HSE06 gives MgCd3Te4 in I-42m (-1.5% biaxial strain in the (110) plane) an out-of-plane strain normal to (110) of 1.389 %.
vdW-DF3-opt2 predicts that SbS in P-3m1 (-0.5% biaxial strain in the (0001) plane) has an atomic volume of 25.3 Å³ per atom.
WC predicts that FeGaAl in I4mm (at 2 GPa) has a computed band gap of 0.00 eV.
PBEsol gives MgSn$_3$Se$_3$Te in #25 an atomic volume of 26.3 Å³ per atom.
r2SCAN predicts that CdTiN$_2$ in #122 (lattice fixed to that of ZnTiN$_2$) has an effective mass of electrons of 0.51 m_0.
HSE06 gives trirutile-type MgTa$_2$O$_6$ (uniaxially strained by -3% along [110]) an effective mass of electrons of 1.33 m_0.
PBEsol gives FePd$_3$ in #139 a magnetization M of 1.00 μB/atom. In the lab, FePd3 (Pm-3m) shows a saturation moment per atom of 1.1 μB (magnetic induction).
TPSS predicts that IrCo$_4$Ag in #156 (remark: doubtful: it includes the strain energy of another functional's geometry) has a formation energy per atom of 0.20 eV per atom.
LDA gives C14H12N2O4 in P-1 a computed min. direct gap of 2.821 eV.
PBEsol gives Ca$_3$NbN$_3$ in #63 a Debye temperature Θ$_D$ from the average sound velocity of 465.9 K.
PET-OMAD-S+D3(BJ) (machine-learned potential) gives B$_5$PAs$_2$Sb$_2$ in #119 a formation energy per atom of 0.11 eV per atom.
r2SCAN gives In$_5$N$_2$Sb$_3$ in #44 a lattice parameter a of 3.484 Å, a length of lattice vector b of 24.53 Å, a unit-cell parameter c of 5.523 Å, a crystallographic density D$_x$ of 6.807 g/cm³, a mean NN distance of 2.483 Å and a minimum first-shell coordination distance d$_{min}$ of N of 2.132 Å.
PET-OMat-S (machine-learned potential) gives Hf$_6$Bi$_2$As in #189 a K$_0$ of 105 GPa.
HSE06 predicts that KMgBiI$_6$ in #149 ((0001) in-plane biaxial strain of +1.5%) has an out-of-plane strain normal to (0001) of -1.919 %.
MACE-MPA-0 (machine-learned potential) predicts that YO$_2$ in #141 has an atomic volume of 18.6 Å³ per atom. In the lab, YO2 (P21/c) shows a volume of 17.16 Å³/atom (diffraction).
PBEsol predicts that PbAuF$_5$ in #2 has an atomic volume of 20.6 Å³ per atom.